Calculations on Ga5 O4 Y3 (space group C2) with GGA-PBEsol yield a lowest ω_opt(Γ) (< 0 if imaginary) of -148.2 1/cm.
With r²SCAN, we obtain for Hg7 S4 Se3 (space group R3m) a lowest ω_opt(Γ) (< 0 if imaginary) of 13.73 1/cm.
With GGA-PBEsol, we obtain for Cr1 Rh4 (space group I4/m) (uniaxial strain ε = +0.5% along [100]) a lowest ω_opt(Γ) (< 0 if imaginary) of 163.2 1/cm.
Calculations on Ge1 Mo1 Si1 (space group P3_212) ((0001) plane strained biaxially by -0.75%) with GGA-PBEsol yield a lowest ω_opt(Γ) (< 0 if imaginary) of 151.6 1/cm.
With PET-OMat-S+D3(BJ) (machine-learned potential), we obtain for magnesium germanium arsenide (space group I-42d) (under an applied pressure of 1.5 GPa) a lowest ω_opt(Γ) (< 0 if imaginary) of 56.91 1/cm.
With PET-OMat-S (machine-learned potential), we obtain for Al5 Ir4 Rh1 (space group P4/mmm) a lowest ω_opt(Γ) (< 0 if imaginary) of 62.02 1/cm.
With HSE, we obtain for As1 La1 Rh1 (space group I4_1md) ((001) plane strained biaxially by -1.5%) a lowest ω_opt(Γ) (< 0 if imaginary) of 70.64 1/cm.
Experiment gives Mg2Si (Fm-3m) a thermal conductivity of 7.9 W/(m K) (300 K). With GGA-PBEsol, we obtain for Mg2Si (space group Fm-3m) a lowest ω_opt(Γ) (< 0 if imaginary) of 260.8 1/cm, an isotropic average of the lattice thermal conductivity tensor at 300 K of 11.06 W/m-K and an average lattice thermal conductivity of the isotopically pure crystal at 300 K of 11.76 W/m-K.
With GGA-PBEsol, we obtain for Mg2 S1 Se1 (space group R-3m) ((0001) plane strained biaxially by -1%) a lowest ω_opt(Γ) (< 0 if imaginary) of 140.2 1/cm, an isotropic average of the lattice thermal conductivity tensor at 300 K of 6.442 W/m-K, a phonon thermal conductivity perpendicular to the c-axis at 300 K of 6.350 W/m-K, a κ_L along the c axis at 300 K of 6.626 W/m-K and an average lattice thermal conductivity of the isotopically pure crystal at 300 K of 6.657 W/m-K.
With GGA-PBEsol, we obtain for beta-beryllium oxide (uniaxial strain ε = +1% along [110]) a lowest ω_opt(Γ) (< 0 if imaginary) of 182.2 1/cm.
With HSE, we obtain for Fe1 Ir2 Mn1 (space group I-4m2) a lowest ω_opt(Γ) (< 0 if imaginary) of 115.5 1/cm.
Calculations on Co2 In2 Sr1 (space group I4/mmm) (lattice parameters set to SrIr2In2 values) with HSE (remark: doubtful) yield a lowest ω_opt(Γ) (< 0 if imaginary) of 43.84 1/cm.